First-principles data

formula  space group  system  theory  remark  result  expt.
tetragonal HfNi4Zn2Ge  P4/mmm  -  DFT-r2SCAN  -  compression modulus 169 GPa  -
trigonal hafnium dioxide  P3121  -  GW (G₀W₀@PBE)  -  calculated lowest direct bandgap 6.364 eV  HfO2 (phase not stated): smallest direct gap 5.9 eV
monoclinic Ir7Ga3  C2/m  -  DFT-PBEsol  -  min. optical phonon freq. at Γ (imag. as negative) -86.31 cm^-1  -
tetragonal Mn2Ir3Zn  P4/mmm  -  DFT (LDA)  not the ground state  density of states N(E) averaged over approximately E_F ± 0.2 eV 0.998 states/eV per atom; spin polarization near the Fermi level 5.11 %; maximum atom-resolved spin moment 0.291 Bohr magnetons  -
triclinic NiCO5  P1  AFM ↑↓↑↓  rVV10  -  mean nearest-neighbor separation 1.373 angstrom  -
Zr3TiSe8  P-43m  -  WC  doubtful: the gap is so narrow that the bands may be inverted  m_h* (harmonic average over directions) 0.299 m0  -
orthorhombic Ta2Nb2Ru5  Immm  -  SCAN+rVV10  -  density of states N(E) averaged over approximately E_F ± 0.2 eV 0.832 states/eV per atom  -
Pb3Si6C  Imm2  -  optB86b-vdW  -  density of states N(E) averaged over approximately E_F ± 0.2 eV 0.194 states/eV per atom  -
orthorhombic TaCu5  Cmmm  lattice fixed to that of TaRh5  DFT-r2SCAN  -  mean nearest-neighbor separation 2.703 angstrom; ⟨d_NN⟩ (Cu site, 12-fold coordination) 2.720 angstrom  -
monoclinic dibarium silicate  P21/m  -  r²SCAN-L  -  electron band mass 0.48 m0  -
cubic HfRhAgSn  F-43m  -  HISS  -  calculated bandgap 0.00 eV  -
orthorhombic MnAl6  -  [001], [100] shear strain component = +1.2%  DFT-HSE06  -  calculated bandgap 0.00 eV  unstrained MnAl6 (Cmcm): band gap 0 eV (metallic, no gap)
FeNi4Zn3  P4/mmm  -  SevenNet-l3i5 (machine-learned potential)  -  Voigt–Reuss–Hill shear modulus 48.04 GPa; VRH Young's modulus 130.5 GPa; elastic tensor component C11 218.0 GPa; elastic tensor component C12 95.63 GPa; elastic tensor component C13 142.0 GPa; elastic tensor component C33 181.6 GPa  -
hexagonal chromium heminitride  -  -  r²SCAN-L  -  volume per atom 9.6 Å³/atom  volume 9.97 Å³/atom (diffraction)
KAuCdS2  P2/c  +1% uniaxial strain along [100], other dimensions held  vdW-DF  -  electron band mass 0.45 m0  -
tetragonal V5W2Cr  I4/mmm  -  rMS-RPBEl  -  density of states N(E) averaged over approximately E_F ± 0.2 eV 1.133 states/eV per atom  -
rhombohedral CrRuIrGa  R3m  ε = +2% along [1-100], all other strain components zero  PBEsol+DMFT  -  largest persistent d-electron local moment in the paramagnet 2.520 Bohr magnetons; highest instantaneous on-site magnetic moment of the d electrons 2.932 Bohr magnetons  -
rhombohedral ZrTeFI  R3m  -  r²SCAN+rVV10+SOC  -  ΔH_f -1.97 eV per atom  -
tetragonal Ir8Ni  I4/mmm  -  SCAN  -  density of states N(E) averaged over approximately E_F ± 0.2 eV 0.937 states/eV per atom  -
Ruddlesden–Popper Sr3Ti2O7  I4/mmm  +1.5% biaxial strain parallel to (100)  rigid-ion Morse (force field)  -  volume per atom 13.3 Å³/atom  unstrained Sr3Ti2O7 (I4/mmm): volume 12.92 Å³/atom (diffraction)
GeSi2  P-3m1  -1.2% biaxial strain in the (0001) plane  GFN1-xTB (tight binding)  doubtful: the gap is so narrow that the bands may be crossed or inverted  calculated lowest direct bandgap 0.817 eV  -
rhombohedral HgInSbSe  R3m  lattice fixed to that of CdInSbSe  DFT (LDA)  -  calculated bandgap 0.00 eV  -
orthorhombic BaScCuSe3  Cmcm  ε = +3% along [100], all other strain components zero  DFT-r2SCAN  -  m_h* (harmonic average over directions) 0.495 m0; E_strain 7.223 meV/atom; uniaxial stress (tension positive) 3.213 GPa  -
hexagonal LaFe2Pb  P63/mmc  -  MGGAC  -  density of states N(E) averaged over approximately E_F ± 0.2 eV 0.622 states/eV per atom; spin polarization near the Fermi level -39.71 %; maximum atom-resolved spin moment 2.569 Bohr magnetons  -
α-MoO3  Pnma  +1.6% biaxial strain in the (100) plane, other dimensions held  DFT-HSE06  -  calculated bandgap 3.43 eV  unstrained MoO3 (Pnma): band gap 2.9 eV (crystalline)
Ba3SSe2  P-3m1  -1% biaxial strain in the (11-20) plane  PBEsol0  -  calculated lowest direct bandgap 3.638 eV  -
hexagonal FeCoZn  P63/mmc  -  DFT-PBEsol  -  magnetic moment per atom 1.13 Bohr magnetons per atom  -
orthorhombic BaCaZnS3  Cmcm  -  PET-MAD-S 1.6 (machine-learned potential)  -  ΔH_f -1.98 eV per atom  -
tetragonal V4CrRu3  P4/mmm  -  rMS-RPBEl  doubtful: it includes the strain energy of another functional's geometry  ΔH_f -0.29 eV per atom  -
MnFe2Ni  P4/mmm  -  DFT-PBEsol  doubtful  magnetic moment per atom 0.70 Bohr magnetons per atom  -
cubic LuCu6N8  Fm-3m  -  DFT-r2SCAN  -  volume per atom 12.6 Å³/atom  -
KAsTe3  Immm  -  rSCAN  -  density of states N(E) averaged over approximately E_F ± 0.2 eV 0.451 states/eV per atom  -